r2SCAN+rVV10 predicts that TbBi3Se6 (space group No. 11) has a formation energy per atom of -0.86 eV per atom.

r2SCAN+rVV10 gives TiO(SO4) (space group No. 15) a formation energy per atom of -2.27 eV per atom. In experiments on TiO(SO4) (phase not stated), the formation enthalpy is -1637 kJ/mol, or -2.4238 eV/atom (298 K).

DFT (r2SCAN) predicts that Sr4Sn11TaO16 (space group No. 1) has a formation energy per atom of -1.82 eV per atom.

r2SCAN+rVV10 gives SrIn2Se2S2 (space group No. 70) a formation energy per atom of -1.26 eV per atom.

DFT (r2SCAN) predicts that Dy3Rh8Sb4 (space group No. 225) has a formation energy per atom of -0.79 eV per atom.

r2SCANh gives BiGa17O18(AsO4)6 (space group P1) a formation energy per atom of -1.81 eV per atom.

DFT (r2SCAN) predicts that Ba7Al10 (space group R-3m) has a formation energy per atom of -0.30 eV per atom.

r2SCAN+rVV10 predicts that AgGa5Se8 (space group No. 38) has a formation energy per atom of -0.63 eV per atom.

DFT (r2SCAN) gives LiSr2Si3 (space group Fddd) a formation energy per atom of -0.51 eV per atom.

r2SCAN+rVV10 predicts that Ga15OsSe40 (space group No. 1) has a formation energy per atom of -0.42 eV per atom.

DFT (r2SCAN) predicts that Eu3CdO (space group No. 221) has a formation energy per atom of -1.37 eV per atom.

hybrid DFT (HSE06) gives Nb2MoO8 (space group No. 1) a formation energy per atom of -2.44 eV per atom.

r2SCAN+rVV10 predicts that Na2Co(CO3)2 (space group No. 148) has a formation energy per atom of -1.69 eV per atom.

DFT (r2SCAN) predicts that NbAs (space group No. 225) has a formation energy per atom of -0.34 eV per atom.

r2SCAN+rVV10 gives Bi3SbS6 (space group P21/m) a formation energy per atom of -0.42 eV per atom.

DFT (PBEsol) predicts that Hf4C3 (space group No. 166) has a formation energy per atom of -0.88 eV per atom.

r2SCAN+rVV10 gives Y2ScN3 (space group P-3m1) a formation energy per atom of -2.06 eV per atom.

DFT (r2SCAN) gives Rb3ScV2O8 (space group No. 164) a formation energy per atom of -2.77 eV per atom.

DFT (r2SCAN) predicts that HfV2O7 (space group No. 205) has a formation energy per atom of -2.92 eV per atom.

DFT (r2SCAN) gives HfTi4N5 (space group No. 87) a formation energy per atom of -1.91 eV per atom.

DFT (r2SCAN) gives Sc2MgHg (space group Fm-3m) a formation energy per atom of -0.27 eV per atom.

hybrid DFT (HSE06) predicts that Nd3WO6(BO3) (space group No. 173) has a formation energy per atom of -3.11 eV per atom.

r2SCAN+rVV10 predicts that NaSc3Se4 (space group No. 194) has a formation energy per atom of -1.83 eV per atom.

DFT (r2SCAN) predicts that GdCu9In2 (space group No. 127) has a formation energy per atom of -0.15 eV per atom.

DFT (r2SCAN) gives InB3O6 (space group No. 72) a formation energy per atom of -2.32 eV per atom.

DFT (r2SCAN) predicts that FeSn4 (space group P4/mmm) (no spin) has a formation energy per atom of 0.22 eV per atom.

DFT (r2SCAN) predicts that Sc17WMo3O36 (space group No. 1) has a formation energy per atom of -3.41 eV per atom.

DFT (r2SCAN) gives Ca3V4O13 (space group No. 15) (nonmagnetic calculation) a formation energy per atom of -2.89 eV per atom.

DFT (r2SCAN) predicts that Ni7Pt4 (space group No. 2) has a formation energy per atom of -0.08 eV per atom.

DFT (r2SCAN) predicts that Heusler Co2TiSn has a formation energy per atom of -0.37 eV per atom. Experiment gives it a formation enthalpy of -154 kJ/mol (powder, 298 K, high-temperature direct synthesis calorimetry).

DFT (r2SCAN) predicts that HoZnIn (space group No. 194) has a formation energy per atom of -0.53 eV per atom.

DFT (r2SCAN) gives Ba2Co3O8 (space group No. 166) a formation energy per atom of -1.66 eV per atom.